Calculated properties

| formula | symmetry | case | experimental value | functional | remark | result |
|---|---|---|---|---|---|---|
| Ir2Al9 | P21/c, no. 14 | (001)-oriented surface, 13.1 Å film | - | PET-OMat-S (machine-learned potential) | - | surface energy per unit area 1.61 J/m² |
| MgZn5O6 | P3m1, no. 156 | neutral vacant Zn site (Va_Zn) (site 5 of 5), 36-atom cell | - | PBEsol | doubtful: the moment doesn't fit the electron count, so bands are partly filled on this k-mesh | calculated largest energy gap near the Fermi level 0.931 eV; calculated occupied-unoccupied gap 0.000 eV |
| Al2Au | I4/mcm, no. 140 | - | - | PBEsol | - | density of states within about 0.4 eV of the Fermi energy 0.336 states/eV per atom |
| Mg2Cl3Br | P-6m2, no. 187 | - | - | PBEsol | - | polycrystalline shear modulus in the Voigt-Reuss-Hill approximation 9.10 GPa; E_VRH 25.16 GPa; C11 39.10 GPa; C12 37.06 GPa; C13 12.24 GPa |
| rhombohedral antimony(III) telluride | R-3m, no. 166 | Bi-on-Te substitution (Bi_Te) (3-fold site), 1 in 21 | - | r2SCAN+D3(BJ) | - | substitution energy E_sub 0.50 eV |
| RhCo2 | P-3m1, no. 164 | (10-10)-oriented surface, 6.8 Å film | - | PBE | - | average nearest-neighbor distance 2.430 angstrom; slab thickness between the outermost nuclei 5.504 angstrom; shortest interatomic distance 2.334 angstrom |
| silicon disulfide | - | (110)-oriented slab, about 10 Å thick | - | r²SCAN | - | calculated energy band gap 2.77 eV |
| half-Heusler NbRuSb | F-43m | - | - | revPBE | - | calculated energy band gap 0.36 eV |
| In2GaScN4 | I-4 | - | - | PET-MAD-S 1.6 (machine-learned potential) | - | V/N 14.2 Å³ per atom |
| B2AlN3 | I-4m2, no. 119 | (100)-oriented surface, 6.8 Å film | - | PET-OMat-S (machine-learned potential) | - | surface energy per unit area 2.00 J/m² |
| hexagonal gadolinia | P-3m1, no. 164 | (0001)-oriented surface, 17.3 Å film | - | LDA | - | largest single-site spin moment (m_max) 6.778 μ_B |
| HfTa2Ge6 | C222, no. 21 | - | - | PBEsol | - | V/N 16.2 Å³ per atom |
| Bi3SbTe6 | Cm, no. 8 | Br-on-Te substitution (Br_Te) (site 3 of 6), 1 in 18 | - | PBE+D3(BJ) | - | unit cell dimension a 7.639 angstrom; b 4.402 angstrom; c-axis length 19.87 angstrom; average bond length at the dopant site (3 nearest neighbors) 3.108 angstrom; volume change per atom -0.004 % |
| GaAl4P3As2 | Imm2, no. 44 | (100)-oriented surface, 5.9 Å film | - | revPBE | - | electron affinity 4.95 eV |
| TiCoSi | P31m | Bi substituting for Si (next to 3 Co and 6 Ti), 1 in 9 | - | SevenNet-l3i5 (machine-learned potential) | - | substitution energy E_sub 2.68 eV |
| Fe2SeTe | P4/nmm | - | - | PBE+D3(BJ) | - | formation energy per atom -0.15 eV/atom |
| TiNbGe4 | F222 | - | - | PBEsol | - | V/N 15.7 Å³ per atom |
| Sr2Bi2O4BrCl | Amm2, no. 38 | - | - | PBEsol | doubtful: it includes the strain energy of another functional's geometry | formation energy per atom -2.05 eV/atom |
| Ti2NP | R-3m, no. 166 | (11-20)-oriented surface, 4.8 Å film | - | PBE | - | surface energy per unit area 1.63 J/m² |
| CSi3 | P3m1, no. 156 | neutral vacant Si site (Va_Si) (next to 1 C), 36-atom cell, C-rich | - | PET-OMat-S (machine-learned potential) | - | E_f -0.04 eV |
| tetradymite-type Sb2SeTe2 | R-3m | sheet, 1 layer | bulk Sb2SeTe2 (R-3m): band gap 0.34 eV (296 K, optical transmission) | PBE+D3(BJ) | - | calculated energy band gap 0.68 eV |
| Be2Cd2Se3Te | Pmm2, no. 25 | - | - | PBE+U | doubtful | hole effective mass mh* harmonically averaged over directions 0.516 m_0 |
| YScInN3 | Imm2 | - | - | PBEsol | - | calculated largest energy gap near the Fermi level 1.122 eV; calculated occupied-unoccupied gap 1.122 eV |
| PtPdSi2 | Pmn21, no. 31 | - | - | PBEsol | - | unit cell dimension a 3.534 angstrom; b 5.565 angstrom; c-axis length 5.989 angstrom; ρ_calc 10.09 g/cc; average nearest-neighbor distance 2.426 angstrom; shortest interatomic distance 2.418 angstrom |
| CuPt-ordered Ga2AsSb | R3m, no. 160 | - | - | r²SCAN | - | unit cell dimension a 4.179 angstrom; c-axis length 20.50 angstrom |
| SrAl2Ga2 | I4/mmm | - | - | PBE | - | density of states within about 0.4 eV of the Fermi energy 0.313 states/eV per atom |
| TiTaAl6 | P4/mmm, no. 123 | neutral vacant Al site (Va_Al) (next to 8 Al and 4 Ti), 32-atom cell | - | r²SCAN | - | density of states within about 0.4 eV of the Fermi energy 0.391 states/eV per atom |
| GeSi5 | I-4m2, no. 119 | neutral vacant Ge site (Va_Ge), 30-atom cell | - | MS2 | - | calculated occupied-unoccupied gap 0.000 eV |
| SnSi5 | Amm2 | - | - | PBE | - | formation energy per atom 0.10 eV/atom |
| MgCdZn2Si2O8 | C2 | - | - | MACE-MPA-0+D3(BJ) (machine-learned potential) | doubtful: it relaxed to a cell whose proportions differ from the given one's by over 8% | bulk modulus 85 GPa |
| tantala | Cmmm, no. 65 | (010)-oriented surface, 6.5 Å film | - | r²SCAN | - | surface energy per unit area 0.82 J/m² |
| NbV3O8 | C2/m, no. 12 | Ta-on-Nb substitution (Ta_Nb), 1 in 4 | - | PBEsol | - | unit cell dimension a 9.205 angstrom; b 5.762 angstrom; c-axis length 4.615 angstrom; average bond length at the dopant site (6 nearest neighbors) 1.975 angstrom; volume change per atom 0.075 % |